Calculated properties

Y-doped rocksalt AlN with 8.33% of the cation sites substituted (fully relaxed, single Al44Y4N48 SQS) was studied in r2SCAN (remark: not checked against measurements), where its unit-cell parameter a equals 4.137 Å.
L10 PtZn was studied in r2SCAN, where its a-axis lattice constant equals 2.8535 Å and its unit-cell parameter c equals 3.4755 Å. In experiments on it, a = 2.864, c = 3.51 Å (diffraction).
polar orthorhombic ZrO2 (space group Pca2_1) with 6.25% of the cations replaced by La and 6.25% by Ta ((001) film, biaxial strain ε = 0%, one quasi-random cation arrangement in a Zr28La2Ta2O64 cell) was studied in r2SCAN+rVV10 (remark: not checked against measurements), where its unit-cell parameter a equals 5.290 Å, its cell parameter b equals 5.097 Å and its c lattice parameter equals 5.116 Å.
a (001) superlattice of rock-salt MgO and BeO (4 and 2 cation planes in turn, stress-free, space group Pmn21, pseudocubic axes a ≤ b) was studied in PBEsol (remark: not checked against measurements; the rock-salt cell is probably only metastable), where its cell parameter a equals 4.266 Å, its unit-cell edge length b equals 4.266 Å, its unit cell parameter c equals 3.789 Å, its formula-unit volume equals 17.22 Å3 and its maximum angular distortion of the unit cell from 90° equals 2.1 deg.
ZnO, layered hexagonal, buckling suppressed by constraint, cation-site dopants Na (25%) and Ga (25%) (fully relaxed, single Zn24Na12Ga12O48 SQS) was studied in r2SCAN (remark: not checked against measurements), where its unit-cell parameter a equals 3.525 Å and its c lattice parameter equals 4.369 Å.
wurtzite GaN with Gd on 16.7% of the cation sites (stress-free, one quasi-random Ga40Gd8N48 cell) was studied in HSE06 (remark: not checked against measurements), where its unit-cell parameter a equals 3.300 Å and its c lattice parameter equals 5.272 Å.
rutile TiO2 with 6 Zr for Ti in 8 formula units (one quasi-random cell, stress-free, space group Cm, the ideal rutile cell's axes a ≤ b) was studied in LDA (remark: not checked against measurements), where its cell parameter a equals 4.758 Å, its unit-cell edge length b equals 4.758 Å, its unit cell parameter c equals 3.150 Å, its formula-unit volume equals 35.66 Å3 and its maximum angular distortion of the unit cell from 90° equals 0.3 deg.
Within LDA, an anatase cell of 8 TiO2 units in which scandium replaces 2 of the titanium atoms and chlorine replaces 2 of the oxygen atoms (minimum-energy configuration among those examined, symmetry P1, at zero applied stress, ideal anatase axes ordered a ≤ b) (remark: not checked against measurements) is found to have a cell parameter a of 3.771 Å, a unit-cell edge length b of 3.790 Å, a unit cell parameter c of 11.175 Å, a formula-unit volume of 39.50 Å3 and a maximum angular distortion of the unit cell from 90° of 8.3 deg.